First-principles data

[r²SCAN] tetragonal B5N2P2As (I-4m2), at 7.5 GPa: lattice constant a = 2.972 Å, lattice constant c = 21.09 Å, density = 3.903 g/cm³, mean distance to the nearest neighbour = 1.782 Å, shortest distance from B to its first shell of neighbours = 1.703 Å, longest distance from B to its first shell of neighbours = 1.892 Å
[r²SCAN] monoclinic BaSr2Tl3S3Cl3 (Cm), +1% biaxial strain in the (001) plane: lattice constant a = 7.622 Å, lattice constant b = 13.20 Å, lattice constant c = 8.198 Å, density = 4.779 g/cm³, mean distance to the nearest neighbour = 2.999 Å, shortest distance from Sr to its first shell of neighbours = 2.953 Å
[r²SCAN] monoclinic VP2 (vanadium diphosphide) (C2/m), +0.8% uniaxial strain along [001]: lattice constant a = 8.417 Å, lattice constant b = 3.107 Å, lattice constant c = 7.215 Å, density = 4.563 g/cm³, mean distance to the nearest neighbour = 2.371 Å, shortest distance from V to its first shell of neighbours = 2.421 Å [observed: VP2 (C2/m): a = 8.463, b = 3.105, c = 7.169 Å (Rietveld refinement of powder XRD, on the paper's own axes); unstrained VP2 (C2/m): density = 4.557 g/cm³ (X-ray)]
[r²SCAN] monoclinic Cd3Hg3Se2Te4 (Cm): lattice constant a = 16.82 Å, lattice constant b = 4.548 Å, lattice constant c = 10.81 Å, density = 6.704 g/cm³, mean distance to the nearest neighbour = 2.742 Å, β of the conventional cell = 105.7 °
[rVV10] trigonal ordered HfS0.4Se1.2Te0.4 (P3m1): lattice constant a = 3.805 Å, lattice constant c = 31.34 Å, density = 7.121 g/cm³, mean distance to the nearest neighbour = 2.697 Å
[r²SCAN] scheelite-type barium tungstate, -3% biaxial strain in the (001) plane: lattice constant a = 5.475 Å, lattice constant c = 13.10 Å, density = 6.516 g/cm³, mean distance to the nearest neighbour = 1.935 Å, shortest distance from Ba to its first shell of neighbours = 2.713 Å, longest distance from Ba to its first shell of neighbours = 2.762 Å [observed: unstrained BaWO4 (tetragonal, I41/a): a = 5.64, c = 12.689 Å, density = 6.35 g/cm³]
[HSE] Sn3SiO8 (P-4m2), at 2.5 GPa: lattice constant a = 3.853 Å, lattice constant c = 9.831 Å, density = 5.826 g/cm³, mean distance to the nearest neighbour = 1.919 Å, mean distance from the Si site to its 6 nearest neighbours = 1.863 Å
[r²SCAN] tetragonal BaPdGe3 (I4mm), -1% uniaxial strain along [110]: lattice constant a = 4.573 Å, lattice constant c = 10.39 Å, density = 7.057 g/cm³, mean distance to the nearest neighbour = 2.725 Å, shortest distance from Ge to its first shell of neighbours = 2.541 Å, longest distance from Ge to its first shell of neighbours = 2.721 Å [observed: unstrained BaPdGe3 (I4mm): a = 4.551 Å (single crystal, single-crystal X-ray diffraction)]
[r²SCAN] brownmillerite Sr2In2O5 (Ima2), +2.4% biaxial strain in the (100) plane: lattice constant a = 15.48 Å, lattice constant b = 6.213 Å, lattice constant c = 5.977 Å, density = 5.601 g/cm³, mean distance to the nearest neighbour = 2.182 Å, shortest distance from In to its first shell of neighbours = 2.029 Å [observed: Sr2In2O5 (Ima2): a = 15.84, b = 6.049, c = 5.81 Å (diffraction, on the paper's own axes)]
[r²SCAN] trigonal AlB5N6 (P3m1), at 2.5 GPa: lattice constant a = 2.638 Å, lattice constant c = 13.12 Å, density = 3.467 g/cm³, mean distance to the nearest neighbour = 1.572 Å, shortest distance from B to its first shell of neighbours = 1.526 Å, longest distance from B to its first shell of neighbours = 1.614 Å
[HSE] triclinic MgBi4O8 (P-1), +2% biaxial strain in the (001) plane: lattice constant a = 6.398 Å, lattice constant b = 6.372 Å, lattice constant c = 6.443 Å, density = 8.058 g/cm³, mean distance to the nearest neighbour = 2.148 Å, shortest distance from O to its first shell of neighbours = 2.089 Å
[r²SCAN] monoclinic Ba2HgO2Cl2 (C2/m): lattice constant a = 11.99 Å, lattice constant b = 4.212 Å, lattice constant c = 8.045 Å, density = 5.509 g/cm³, mean distance to the nearest neighbour = 2.541 Å, β of the conventional cell = 120.9 °
[r²SCAN] orthorhombic palladium monosilicide, -3% biaxial strain in the (001) plane: lattice constant a = 5.402 Å, lattice constant b = 3.351 Å, lattice constant c = 6.342 Å, density = 7.783 g/cm³, mean distance to the nearest neighbour = 2.418 Å, shortest distance from Si to its first shell of neighbours = 2.418 Å [observed: PdSi (Pnma): a = 5.65, b = 3.4, c = 6.15 Å (powder, X-ray diffraction, on the paper's own axes); unstrained PdSi (Pnma): density = 7.69 g/cm³]
[r²SCAN] monoclinic SrHfO3 (strontium hafnate) (C2/m): lattice constant a = 11.61 Å, lattice constant b = 3.871 Å, lattice constant c = 6.762 Å, density = 6.911 g/cm³, mean distance to the nearest neighbour = 2.099 Å, β of the conventional cell = 96.54 ° [observed: SrHfO3 (perovskite): density = 7.74 g/cm³ (from unit-cell volume)]
[HSE] orthorhombic Li4CuNCl2 (Immm): lattice constant a = 3.648 Å, lattice constant b = 5.909 Å, lattice constant c = 11.60 Å, density = 2.340 g/cm³, mean distance to the nearest neighbour = 2.078 Å
[GGA-PBEsol] MgSn2HgSe4 (P2/m): lattice constant a = 7.004 Å, lattice constant b = 4.079 Å, lattice constant c = 7.188 Å, density = 6.709 g/cm³, mean distance to the nearest neighbour = 2.833 Å, β of the conventional cell = 110.3 °